crystal; space group; system; functional; remark; result; lab value
rhombohedral barium tin oxide (Ba4SnO6); R-3c, #167; put: acceptor, on: cation, density: 19, kelvin: 700, level: hse06-edges; py-sc-fermi, on r²SCAN's energies with HSE06's band edges; -; "log₁₀(p/cm⁻³) at 700 K 13.1; Fermi level position above the valence band edge at 700 K 1.00 eV"; -
tetragonal Sr-In compound Sr19In13; P4/m, #83; (001) slab; DFT-r2SCAN; -; E_ad (intact NH3, r2SCAN) -0.75 eV; -
rhombohedral scandium vanadium carbide (Sc3V6C8); R-3, #148; -; DFT-r2SCAN; -; V/N 10.7 Å³/atom; -
Zr2Ta2C3N; I4/mmm; -; DFT-r2SCAN; -; "modulus of rigidity 202 GPa; Young's modulus 489 GPa"; -
tetragonal strontium gold oxide (SrAu2O4); P4_2/mmc, #131; -; DFT-HSE06; -; calculated VBM–CBM gap 3.04 eV; -
orthorhombic WRe2Fe2CoP3; Pnma, #62; -; DFT-r2SCAN; -; formation energy from the elements -0.28 eV per atom; -
orthorhombic Ca3AsN; -; -; r²SCAN+rVV10; -; V/N 21.1 Å³/atom; volume 21.54 Å³/atom (diffraction)
cubic Os-W-Al compound Os2WAl; Fm-3m, #225; (110) slab; r²SCAN+rVV10; -; surface formation energy 2.53 J/m2; -
monoclinic vanadium sulfide (V8S7); Pm, #6; -; DFT-r2SCAN; -; calculated VBM–CBM gap 0.91 eV; -
MgIn2SnAs4; I-42m; (103) surface; r²SCAN+rVV10; -; surface formation energy 0.79 J/m2; -
cubic Zr-Au-Ga compound ZrAuGa; F-43m, #216; -; DFT-r2SCAN; -; V/N 20.5 Å³/atom; -
monoclinic molybdenum oxide (Mo9O26); P2/c, #13; -; r²SCAN+U; the magnetic order is undecided; magnetization M 0.00 μB/atom; -
tetragonal Li-Rh-In compound LiRh4In5; P4/m, #83; (310) slab; r²SCAN+rVV10; -; E_vac − E_F 4.48 eV; -
WC-type tantalum mononitride; -; (30-31) slab; DFT-r2SCAN; -; surface formation energy 3.22 J/m2; -
tetragonal K-Y-Au compound KY2Au4; I4/mmm, #139; -; DFT-r2SCAN; -; V/N 24.5 Å³/atom; -
rhombohedral NaLiMgSn2Se4; R3m, #160; -; G0W0 with spin-orbit coupling; -; calculated VBM–CBM gap 1.48 eV; -